DFT results

cubic perovskite RbCaH3 | r²SCAN | lattice parameter a 4.515 Å [expt.: a = 4.547 Å (cubic perovskite, 298 K, XRD)]
Ga2Te5 (I4/m), point defect Ir(Ga), 1-in-8 replacement | HSE06 | lattice parameter a 7.992 Å | length of lattice vector c 7.004 Å | ⟨d⟩ from the doped site to its 4 NNs 2.602 Å | relative change in volume per atom -2.120 %
In4GaAsSb4 (R3m) | r²SCAN | lattice parameter a 4.515 Å | length of lattice vector c 55.39 Å | crystallographic density Dx 5.558 g/cm³ | average nearest-neighbor distance 2.726 Å | shortest interatomic distance d_min 2.648 Å
hexagonal InGaO3 (P6_3/mmc), point defect Te(Ga), 7.14% Te substitution | r²SCAN | lattice parameter a 3.348 Å | length of lattice vector c 12.10 Å | ⟨d⟩ from the doped site to its 5 NNs 2.093 Å | relative change in volume per atom 2.155 %
PrAu2Si2 (I4/mmm) | PBEsol | lattice parameter a 4.249 Å | length of lattice vector c 10.25 Å | crystallographic density Dx 10.60 g/cm³ | average nearest-neighbor distance 2.591 Å | shortest interatomic distance d_min 2.320 Å [expt.: a = 4.306, c = 10.223 Å (ThCr2Si2-type tetragonal, 300 K, powder X-ray diffraction)]
K2PbHfSe4 (P2/m), point defect Ta(Hf), 1-in-4 replacement | r²SCAN | lattice parameter a 7.445 Å | lattice parameter b 4.099 Å | length of lattice vector c 7.861 Å | ⟨d⟩ from the doped site to its 6 NNs 2.682 Å | relative change in volume per atom -0.657 %
ReSeTe (P-1) | HSE06+D3 | lattice parameter a 6.761 Å | lattice parameter b 7.048 Å | length of lattice vector c 6.950 Å | crystallographic density Dx 9.386 g/cm³ | average nearest-neighbor distance 2.513 Å | average interlayer spacing 6.732 Å
InGa3Te3S (P3m1) | rVV10 | lattice parameter a 4.117 Å | length of lattice vector c 16.71 Å
SbAsS3 (Pnma), point defect Pb(Sb), 1-in-8 replacement | r²SCAN+D3(BJ) (remark: doubtful: the cells may differ in a second way, such as a distortion that only some of them made, so their differences needn't come from the stated change) | lattice parameter a 11.48 Å | lattice parameter b 3.708 Å | length of lattice vector c 11.04 Å | relative change in volume per atom -0.308 %
CrB-type YSi, point defect Pt(Y), 25% Pt substitution | r²SCAN | lattice parameter a 4.418 Å | lattice parameter b 10.28 Å | length of lattice vector c 3.786 Å | ⟨d⟩ from the doped site to its 7 NNs 2.840 Å | relative change in volume per atom -1.991 %
MnFePt4Ga2 (P4/mmm) | r²SCAN | lattice parameter a 3.962 Å | length of lattice vector c 7.358 Å
cubic GaN, point defect As(Ga), 1-in-16 replacement | HSE06 | lattice parameter a 4.529 Å | ⟨d⟩ from the doped site to its 4 NNs 2.107 Å | relative change in volume per atom 2.120 %